First-principles data

Crystal, Space group, Case, Theory, Remark, Result, expt.
MgS2, R-3m, -, r2SCAN+D4, -, V/N 20.3 Å³ per atom, -
rock-salt titanium carbide, -, -, PBEsol, without LO-TO splitting, highest optical phonon frequency at Γ 543 1/cm, -
Heusler Co2MnSi, -, +6.75% shear strain between [110] and [001], PBEsol, -, average distance from each atom to its closest neighbor 2.324 Å; minimum distance from Si to its nearest neighbors 2.318 Å; distance from Si to its farthest first-shell neighbor 2.499 Å, -
tetragonal ScGaAl2N4, P-42m, +0.75% shear strain between [001] and [100], PBE, -, electron effective mass m* 0.31 m_0, -
WMoS3Se, -, "nanosheet, +0.8% uniaxial strain in its plane, at right angles to a shortest lattice vector", GLLB-SC, -, calculated direct band gap 2.205 eV, -
monoclinic RbInBr4, P2_1/c, -, PBEsol, -, transverse elastic wave velocity in the polycrystal 1.263 km/s; Debye temperature ΘD from the average sound velocity 129.7 K, -
VCoNiSi3, R3m, +2.4% uniaxial strain along [0001], PBEsol, -, electronic density of states near the Fermi level (within about 0.4 eV) 0.522 states/eV per atom; elastic strain energy 6.199 meV atom⁻¹; tension-positive uniaxial stress 6.215 GPa, -
tetragonal Hf2NbTiO8, I-42m, -, PBEsol, -, max. atomic spin moment ms 0.485 μ_B, -
trigonal Nb2CO, P3m1, -, PBE, -, lowest zone-centre optic mode frequency (negative when imaginary) 127.2 1/cm, -
orthorhombic TaNb2N3, Amm2, +1.5% uniaxial strain along [100], PBEsol, -, unit-cell edge length a 2.905 Å; lattice parameter b 2.924 Å; c-axis length 15.19 Å; D_calc 10.52 g cm⁻³; average distance from each atom to its closest neighbor 2.220 Å; minimum distance from N to its nearest neighbors 2.211 Å, -
hexagonal Ti3In2Ga3, P-6m2, -, LDA, -, electronic density of states near the Fermi level (within about 0.2 eV) 0.738 states/eV per atom, -
monoclinic Sn2ZrGeS4Se4, C2, -, r2SCAN, -, V/N 30.0 Å³ per atom, -
h-boron nitride, P6_3/mmc, -1% biaxial strain in the (0001) plane, GFN1-xTB (tight binding), without LO-TO splitting, highest optical phonon frequency at Γ 1316 1/cm, "unstrained BN (hexagonal layered (h-BN), P63/mmc): highest zone-centre phonon = 1365 cm⁻¹ (powder, Raman spectroscopy)"
cubic zirconium disulfide, Fm-3m, -, PBEsol, doubtful, electronic density of states near the Fermi level (within about 0.2 eV) 0.202 states/eV per atom, -
MnCuSb, F-43m, -, r2SCAN, not the ground state, electronic density of states near the Fermi level (within about 0.2 eV) 0.324 states/eV per atom; average Fermi velocity 6.306 10⁵ m/s; spin polarization near the Fermi level 3.46 %; max. atomic spin moment ms 4.245 μ_B, "ordered moment = 3.95 μB (cubic half-Heusler, for Mn)"
triclinic Sr3MnV2O9, P1, -, r2SCAN, -, max. atomic spin moment ms 2.830 μ_B, -